We ran PET-OMat-S (machine-learned potential) on rock-salt BaTe (Fm-3m) (+3% biaxial strain in the (110) plane) and found that its mean atomic volume is 46.3 Å³/atom. In experiments on unstrained BaTe (Fm-3m), the volume is 42.62 Å³/atom (diffraction).